crystal & space group & observed & method & VRH shear modulus G [GPa] & Young's modulus E in the Hill approximation [GPa] & energy relative to wurtzite [meV atom⁻¹] \\
\hline
InAs & P6$_{3}$/mmc, hexagonal & InAs (F-43m): shear modulus = 29.5 GPa (isotropic average of measured elastic constants), Young's modulus = 76 GPa (polycrystal) & PET-OMat-S (machine-learned potential) & 10.08 & 28.51 & 231.7 \\